{"formula": "anatase HfO₂", "xc": "DFT-PBEsol", "ρ [g/cc]": 8.368, "avg. NN distance rNN [Å]": 2.055, "lattice constant a [Å]": 3.984, "unit-cell parameter c [Å]": 10.53, "shortest interatomic distance involving Hf [Å]": 2.055, "measured": "HfO2 (phase not stated): density 10.2 g/cm³"}
{"formula": "full-Heusler Co₂MnGa", "xc": "DFT-PBE", "magnetic moment [Bohr magnetons per atom]": 1.02, "measured": "saturation moment per atom 1.012 μB (L21 full Heusler (Cu2MnAl type), magnetometry)"}
{"formula": "Fe₃ZnC", "sg": "Pm3̄m, #221", "case": "(001)-plane biaxial strain: +1.6%, cell clamped out of plane", "xc": "DFT (LDA)", "density of electronic states g(E) within roughly 0.2 eV on either side of the Fermi level [states/eV per atom]": 0.725, "spin polarisation of the electronic states near the Fermi level [%]": -70.80, "largest local spin magnetic moment μ_spin [Bohr magnetons]": 1.523, "E_strain [meV atom⁻¹]": 10.03, "mean biaxial stress (tension positive) [GPa]": 9.216}
{"formula": "RuCuAl₄", "sg": "I422, #97", "case": "+1% [110] uniaxial strain, lateral dimensions fixed", "xc": "optB88-vdW", "density of electronic states g(E) within roughly 0.2 eV on either side of the Fermi level [states/eV per atom]": 0.518, "E_strain [meV atom⁻¹]": 0.992, "σ_uniaxial (tensile > 0) [GPa]": 1.804}